According to HSE06@PBE, Ga8P7As in F-43m (+1.5% biaxial strain in the (111) plane) has a theoretical band gap of 1.85 eV.

At the HSEsol level, a sheet of MoSSe shows a theoretical band gap of 2.09 eV.

At the GGA-PBE level, ordered Ta$_{0.5}$Nb$_{0.5}$C in P-6, no. 174 (+1.5% uniaxial deformation along [0001]) shows a theoretical band gap of 0.00 eV.

According to r²SCAN, SnHfSr$_2$O$_6$ in P4/mmm, no. 123 (at 4 gigapascals) has a theoretical band gap of 3.43 eV.

According to HSE06@PBE, In$_2$AlY$_3$N$_6$ in P31m, no. 157 has a theoretical band gap of 1.72 eV.

At the HSE level, Pb3Ti2SnO9 in P4mm (-1.6% biaxial strain in the (001) plane) shows a theoretical band gap of 2.77 eV.

According to GW (G0W0 from PBE), Al$_3$P$_2$Sb in Imm2, no. 44 has a theoretical band gap of 1.46 eV.

At the GGA-PBEsol level, Al$_3$InMg$_2$O$_8$ in Cm, no. 8 ((100) biaxial strain, ε = -0.8%) shows a theoretical band gap of 3.03 eV.

According to PBE+D3(BJ), In$_4$Te$_2$SeS in P3m1, no. 156 (remark: doubtful: the gap is so narrow that the bands may be crossed or inverted) has a theoretical band gap of 0.10 eV.

At the vdW-DF2 level, Hf3GeO8 in C2/m shows a theoretical band gap of 1.66 eV.

According to r²SCAN, Cd$_3$SeTe$_2$ in I-4m2, no. 119 (-3.6% uniaxial deformation along [100]) has a theoretical band gap of 0.90 eV.

According to HSE06+D3(BJ), LuSiGeNbO$_8$ in I-4m2, no. 119 has a theoretical band gap of 4.69 eV.

According to HSE06@PBE, layered perovskite Cs$_3$Sb$_2$Br$_9$ has a theoretical band gap of 2.60 eV. In experiments on it, the optical gap is 2.31 eV (layered vacancy-ordered perovskite, powder, UV-vis reflectance).

According to WC, BiKTe$_2$ in R-3m, no. 166 (biaxially strained by +1.6% in the (0001) plane, cell otherwise fixed) has a theoretical band gap of 0.91 eV.

At the GW (G0W0 from PBE) level, 2H-WSe$_2$ in P6$_3$/mmc, no. 194 (-3% uniaxial deformation along [0001]) shows a theoretical band gap of 1.05 eV. As measured, unstrained WSe2 (layer-type, P63/mmc) has a band gap of 1.2 eV.

According to r2SCAN+D3(BJ), SnCl4 in P-43m has a theoretical band gap of 3.44 eV.

According to revTPSS, ordered Mg$_{0.375}$Zn$_{0.625}$S in Pm, no. 6 ((100) biaxial strain, ε = -2%) has a theoretical band gap of 2.56 eV.

According to GGA-PBE, Mo$_6$W in Fmmm, no. 69 ((001) biaxial strain, ε = +0.75%) has a theoretical band gap of 0.00 eV.

According to SCAN, CuAuTi$_2$ in P4mm, no. 99 has a theoretical band gap of 0.00 eV.

At the GGA-PBE level, AlNi in Pmmn, no. 59 (fixed NiSi cell) shows a theoretical band gap of 0.00 eV. Experimentally, unstrained AlNi (CsCl structure, Pm-3m) has a band gap of 0 eV (metallic, no gap).

At the GW (G0W0 from PBE) level, TlI in Cmcm, no. 63 shows a theoretical band gap of 3.02 eV. In experiments on it, the band gap is 2.8 eV.

According to GGA-PBE, Bi$_2$NiMn in P-3m1, no. 164 has a theoretical band gap of 0.00 eV.

At the GW (G0W0 from PBE) level, ordered In$_{0.5}$Al$_{0.5}$N in P3m1, no. 156 (uniaxial [0001] strain of +3%, laterally clamped) shows a theoretical band gap of 1.04 eV. When In0.5Al0.5N (alloy, wurtzite, P63mc) is measured, the optical gap is 2.56 eV (film, sputtered on sapphire, degenerate n-type 10^20-10^21 cm-3, Burstein-Moss shifted).

At the GGA-PBE level, ZnCoTe$_2$ in R3m, no. 160 (+1.5% uniaxial deformation along [1-100]) shows a theoretical band gap of 0.00 eV.